Calculated properties

- Al2AsBi (space group P3m1): MACE-MPA-0 (machine-learned potential) formation energy -0.1 eV/atom
- wurtzite MgO, (10-10) face, 5.7 Å thick layer: LAK (remark: doubtful: it includes the strain energy of another functional's geometry) γ_surf 1.5 J/m²; vs experiment: MgO (Fm-3m): mean surface energy 1.15 J/m² (surface enthalpy, heat of solution)
- intermetallic TiNbFe4 (space group P6_3mc): LDA volume 12 Å3/atom
- Ti3Se4 (titanium selenide) (space group P6_3/m), (0001) face, 5.3 Å thick layer: PBE γ_surf 0.7 J/m²
- Ga2AlBN4 (space group Pm), neutral Al-on-Ga antisite defect (site 2 of 2), 32 atoms/cell: PBEsol mean outward displacement of first-shell atoms from the defect site -0.046 angstrom, maximum host-atom displacement 0.051 angstrom
- Cs2SnCl6 (cesium tin chloride) (space group Fm-3m), neutral Cl vacancy defect, 36-atom supercell, referenced to the pure elements: PBEsol (remark: doubtful: it includes the strain energy of another functional's geometry) formation energy E_f 2.3 eV
- Ni2GeSi (space group P2_1/m), (010) face, 10.1 Å thick layer: LDA (VWN) density of electronic states g(E) within roughly 0.2 eV on either side of the Fermi level 0.366 states/eV per atom
- W4GeSi7 (space group Amm2), neutral Si vacancy (site 5 of 5), 24-atom cell, from the pure elements: LDA (remark: doubtful: it includes the strain energy of another functional's geometry) formation energy E_f 3.1 eV
- ZrTiN2 (space group P4/mmm), (110) surface, 11.0 Å film: LDA (VWN) density of electronic states g(E) within roughly 0.2 eV on either side of the Fermi level 0.421 states/eV per atom
- MnFeCo2P2 (manganese iron cobalt phosphide) (space group Pmn2_1): PBEsol magnetic moment 0.8 μB/atom
- C14 CaMg2, (10-10) face, 10.8 Å thick layer: SevenNet-0 (machine-learned potential) γ_surf 0.4 J/m²
- wurtzite AlP, (11-20) face, 7.7 Å thick layer: LDA γ_surf 1.0 J/m²
- HfTi2ZrS8 (hafnium titanium zirconium sulfide) (space group P2/m), neutral S vacancy defect (next to 2 Hf and 1 Ti), 24-atom supercell, referenced to the pure elements: LDA (remark: doubtful: it includes the strain energy of another functional's geometry) formation energy E_f 3.5 eV
- SrSi2 (strontium silicide) (space group I4_1/amd): LDA unit-cell parameter a 4.348 angstrom, c lattice constant 13.66 angstrom, ρ 3.698 g/cm^3, average nearest-neighbor distance 2.583 angstrom, shortest interatomic distance 2.306 angstrom; vs experiment: a = 4.429, c = 13.842 Å (diffraction), density 3.51 g/cm³ (α-ThSi2 type, high-pressure high-temperature synthesised form, X-ray diffraction)
- CdHgS2 (cadmium mercury sulfide) (space group Pmn2_1), (110) face, 14.6 Å thick layer: r2SCAN ionization potential 6.0 eV
- LaRu2P2 (lanthanum ruthenium phosphide) (space group I4/mmm), (101) face, 3.8 Å thick layer: PBE E_vac − EF 4.4 eV